First-principles data

beta-Si3N4, at 2 GPa by DFT (PBE) => volume change -0.837 %
LuIn2GaO6 [R3, rhombohedral] by vdW-DF-cx (remark: doubtful) => direction-averaged hole mass mh (harmonic mean) 2.241 mₑ
cubic SrTiO3 [Pm-3m], +1% uniaxial strain along [001] by B3LYP => calculated minimum vertical band gap 3.890 eV [measured: unstrained SrTiO3 (perovskite, Pm-3m): smallest direct gap 3.75 eV (ellipsometry)]
α-MnS [Fm-3m, cubic], +2.4% biaxial strain in (001), no Poisson relaxation by MACE-MPA-0 (machine-learned potential) (remark: not the ground state) => strain energy 6.827 meV atom⁻¹, mean biaxial stress (tension positive) 2.463 GPa
Li4TeSeO8 [Amm2], -1.5% biaxial strain in the (001) plane by DFT (PBEsol) => electron band mass 0.68 mₑ
2H-ScCuO2 [P63/mmc], -1.2% biaxial strain in the (10-10) plane by rigid-ion Morse (force field) => lowest q = 0 optical phonon frequency ν_opt (minus sign if imaginary) -70.52 1/cm
Sn5Si9 [R3m] by DFT (PBEsol) => formation energy 0.2 eV/atom
PbLa2TiO6 [R-3, rhombohedral] by PET-MAD-S 1.6+D3(BJ) (machine-learned potential) => cell volume per atom 15 Å³ per atom
Sr2TiNbO6 [P4/mmm] by PW91 => N(E) within ~0.2 eV of EF 0.209 states/eV per atom
CoPt2Ni2Si4 [P3m1, trigonal], +1% strain along [0001], no Poisson relaxation by DFT (PBEsol) => calculated E_gap 0.0 eV
K2Ca2Cl5Br [Cmmm, orthorhombic] by PET-MAD-S 1.6+D3(BJ) (machine-learned potential) => bulk modulus K 25 GPa
LuCo2B [P6222] by DFT (PBE) => unit-cell edge length a 5.064 Å, lattice constant c 6.874 Å
Sc2InGaS6 [R3] by MACE-MPA-0 (machine-learned potential) => c44 25.45 GPa
Nb6As5P [C2], +3% biaxial strain in the (001) plane by DFT (PBE) => calculated E_gap 0.0 eV
B4Al2P5As [Pmm2] by hybrid DFT (HSE06) => calculated E_gap 0.6 eV
TlCuMnN2 [P-4m2, tetragonal] by hybrid DFT (HSE06) => net magnetization 0.5 μB per atom
Ba2LaTaO6 [C2/m, monoclinic] by HSE06@PBE => calculated minimum vertical band gap 5.584 eV
Si6Ge5Sn [P3m1, trigonal], uniaxial [0001] strain of -1% by GFN1-xTB (tight binding) => N(E) within ~0.4 eV of EF 0.097 states/eV per atom
Zn4Sn2SiGeO12 [R3, rhombohedral] by DFT (r2SCAN) => direction-averaged hole mass mh (harmonic mean) 2.411 mₑ
RuPt [P4/mmm] by PET-OMAD-S (machine-learned potential) => cell volume per atom 14 Å³ per atom
TiTa2CN2 [P-6m2, hexagonal], using the TiW2CN2 cell parameters by DFT (LDA) => N(E) within ~0.2 eV of EF 0.629 states/eV per atom, largest on-site spin moment 0.000 μB
Ti3Se5S, 2D form, in-plane εxx = εyy = +1.5% by revPBE => calculated E_gap 0.0 eV
ordered WSe0.25Te1.75 [P3m1, trigonal] by DFT (r2SCAN) => calculated minimum vertical band gap 0.699 eV
Li2AgBi [Fm-3m, cubic] by DFT (PBE) => crystallographic density Dx 7.228 g/cm3, mean distance to the closest neighbouring atom 2.911 Å, unit-cell edge length a 6.723 Å, mean distance between the bismuth site and the 8 closest atoms 2.911 Å
TlGeI3 [Cmcm, orthorhombic] by DFT (LDA) => calculated minimum vertical band gap 1.490 eV
Fe3PtPd4Ni4 [Pmm2, orthorhombic] by EAM (force field) => bulk modulus K 170 GPa
ScBiMn2O6 [R3, rhombohedral], uniaxial [0001] strain of +2.4% by MACE-MPA-0 (machine-learned potential) => cell volume per atom 12 Å³ per atom
Bi2ScAlO6 [P4/mmm, tetragonal], at 8 GPa by PET-OMat-S (machine-learned potential) => cell volume per atom 12 Å³ per atom
V4Au5 [I4/mmm, tetragonal] by PET-MAD-S 1.6 (machine-learned potential) => bulk modulus K 155 GPa
14H-SiC [P3m1], at 7.5 GPa by DFT (PBEsol) => electron band mass 0.46 mₑ [measured: SiC (α, wurtzite, P63mc) at ambient pressure: electron mass 0.6 m_e]
SbVBr8 [P2], -3% biaxial strain in the (010) plane by SevenNet-l3i5+D3(BJ) (machine-learned potential) => strain energy 3.375 meV atom⁻¹, mean biaxial stress (tension positive) -0.617 GPa
Al5P2As2Sb [Imm2, orthorhombic] by WC (remark: doubtful) => direction-averaged hole mass mh (harmonic mean) 0.392 mₑ